DFT results

Crystal & Symmetry & System & Theory & Remark & Result & observed \\
\hline
intermetallic CoNi₂Cu & No. 10 & -2.4% biaxial strain in the (010) plane & EAM (force field) & - & E_strained − E_unstrained 13.67 meV per atom; avg. in-plane stress (+ = tension) -8.344 GPa & - \\
indium gallium arsenide (In₃GaAs₄) & No. 215 & - & HSEsol & - & theoretical energy gap 0.16 eV & In3GaAs4 (alloy, F-43m): band gap = 0.57 eV (13 K, photoluminescence) \\
Zn2GeSiN4 & Pc & +1.5% biaxial strain in the (010) plane & GGA-PBEsol & - & E_strained − E_unstrained 5.762 meV per atom; avg. in-plane stress (+ = tension) 5.758 GPa & - \\
Al4TeSe2S & - & sheet, +4% uniaxial strain in its plane, at right angles to a shortest lattice vector, other dimensions held & PBEsol+D3 & doubtful & ionization potential (IP) 5.37 eV & - \\
BaPd₂PAs & No. 123 & +3% biaxial strain in the (001) plane & TPSS & - & theoretical energy gap 0.00 eV & - \\
MoReS₃Se & No. 156 & - & LDA & doubtful: it includes the strain energy of another functional's geometry & formation enthalpy -0.70 eV per atom & - \\
hafnium titanium niobium nitride (Hf₂TiNb₂N₅) & No. 160 & - & GGA-PBEsol & - & formation enthalpy -1.67 eV per atom & - \\
BaBiS₂F & No. 129 & - & PBE0@PBE & doubtful: the k-points may have missed a band edge, or a crossing of bands & theoretical energy gap 1.92 eV & - \\
intermetallic Ni₂AgSn & No. 225 & +2.4% biaxial strain in the (111) plane & optB88-vdW & - & D(E_F) 0.602 states/eV per atom; Fermi velocity averaged over the Fermi surface 5.988 10⁵ m/s & - \\
intermetallic Zr₂AgIn & No. 99 & - & PET-OMat-S (machine-learned potential) & - & elastic stiffness constant C44 38.84 GPa; Poisson's ratio (Voigt–Reuss–Hill average) 0.420 & - \\
Cs2Sn2Cl3I3 & P-4m2 & - & LDA & doubtful: it includes the strain energy of another functional's geometry & formation enthalpy -1.33 eV per atom & - \\
lithium tin oxide (Li₈SnO₆) & No. 185 & - & GGA-PBE & - & harmonic average of the effective mass of holes over crystal directions 2.029 m_e & - \\
intermetallic MnInAl & No. 69 & -1.6% biaxial strain in the (010) plane & GGA-PBEsol & - & net spin moment 0.45 μB per atom & - \\
pyrite-type PdAs₂ & - & - & r²SCAN & - & lowest zone-centre optic mode frequency (negative when imaginary) 99.12 cm-1 & - \\
Ga₃NAs₂ & No. 156 & -0.5% uniaxial strain along [0001] & GGA-PBE & - & mean atomic volume 19.6 A^3/atom & - \\
Mo6TlTe8 & R-3 & - & r²SCAN & - & calculated density 7.586 g/cm³; avg. NN distance r_NN 2.757 Å; unit-cell parameter a 10.24 Å; lattice parameter c 13.02 Å; avg. 1NN shell distance (Te site) 2.819 Å & - \\